Calculations on monoclinic KBiP2S6 (#4) with r²SCAN yield an average volume per atom of 25.1 A^3/atom. In experiments on KBiP2S6 (P21), the volume is 24.25 Å³/atom (293 K, diffraction).
Calculations on monoclinic FeNbTe3 (#11) with r²SCAN+rVV10 yield an average volume per atom of 26.8 A^3/atom.
Calculations on tetragonal Ta2ReN2 (#139) with r²SCAN yield an average volume per atom of 11.5 A^3/atom.
With GGA-PBE, we obtain for B2 LaZn an average volume per atom of 26.6 A^3/atom. Experimentally, it has a volume of 26.37 Å³/atom (diffraction).
Calculations on Mo9H (I-4m2) with r²SCAN yield an average volume per atom of 14.4 A^3/atom.
With r²SCAN, we obtain for triclinic Li8O(AsO4)2 (#2) an average volume per atom of 10.4 A^3/atom.
With r²SCAN+rVV10, we obtain for tetragonal UMn2N (#129) an average volume per atom of 15.0 A^3/atom.
With r²SCAN, we obtain for tetragonal K3RhO4 (#121) an average volume per atom of 19.4 A^3/atom.
Calculations on hexagonal germanium telluride (#194) with r²SCAN+D4 yield an average volume per atom of 26.5 A^3/atom. Experiment gives GeTe (Fm-3m) a volume of 27.27 Å³/atom (diffraction).
Calculations on monoclinic CaMnF5 (#15) with GGA-PBE yield an average volume per atom of 15.0 A^3/atom. In the lab, CaMnF5 (P2/c) shows a volume of 14.28 Å³/atom (293 K, diffraction).
With r²SCAN, we obtain for monoclinic Mn2O(CN2) (#5) an average volume per atom of 11.2 A^3/atom.
Calculations on monoclinic NiMnSb2O6 (#14) with GGA-PBE yield an average volume per atom of 12.2 A^3/atom.
With r²SCAN, we obtain for CsLiCd3O4 (C2/m) an average volume per atom of 16.0 A^3/atom.
With r²SCAN, we obtain for rhombohedral Li3U4O12 (#146) an average volume per atom of 13.4 A^3/atom.
With r²SCAN, we obtain for VMnB2 (C2/c) an average volume per atom of 8.7 A^3/atom.
With r²SCAN+rVV10, we obtain for NaTlBr2 (I41/amd) an average volume per atom of 31.6 A^3/atom.
Calculations on cubic Pd3H4 (#215) with r²SCAN yield an average volume per atom of 9.6 A^3/atom.
With r²SCAN, we obtain for tetragonal Ca2FeAlPO3 (#129) an average volume per atom of 12.8 A^3/atom.
Calculations on tetragonal Eu2MgF6 (#139) with r²SCAN yield an average volume per atom of 13.2 A^3/atom.
With r²SCAN, we obtain for hexagonal TiNiZn (#194) an average volume per atom of 13.2 A^3/atom.
Calculations on cubic Tm2Tc2O7 (#227) with r²SCAN yield an average volume per atom of 11.8 A^3/atom.
With r²SCAN, we obtain for orthorhombic Eu2UP3 (#71) an average volume per atom of 24.9 A^3/atom.
Calculations on Mn2TeO6 (P2) with r²SCAN+U yield an average volume per atom of 11.8 A^3/atom.
Calculations on EuMoO4Br (C2/m) with r²SCAN yield an average volume per atom of 18.9 A^3/atom.
Calculations on trigonal Li5Mg2Rh2As3 (#156) with GGA-PBE yield an average volume per atom of 14.7 A^3/atom.
With r²SCAN, we obtain for orthorhombic Ca2GaAs (#63) an average volume per atom of 27.6 A^3/atom.
Calculations on rhombohedral TaWC2 (#160) with r²SCAN yield an average volume per atom of 10.7 A^3/atom.
With r²SCAN, we obtain for triclinic LiBiO2 (#1) an average volume per atom of 14.9 A^3/atom. In experiments on LiBiO2 (Ibam), the volume is 14.51 Å³/atom (diffraction).
With r²SCAN, we obtain for rhombohedral NaBiAl2O6 (#146) an average volume per atom of 10.6 A^3/atom.
Calculations on cubic TaFeCoGe (#216) with r²SCAN yield an average volume per atom of 12.9 A^3/atom.
Calculations on tetragonal cadmium telluromolybdate (#113) with r²SCAN+rVV10 yield an average volume per atom of 13.8 A^3/atom. As measured, it has a volume of 14.05 Å³/atom (diffraction).
With GGA-PBE, we obtain for monoclinic CsFeO(SeO3) (#4) an average volume per atom of 23.4 A^3/atom.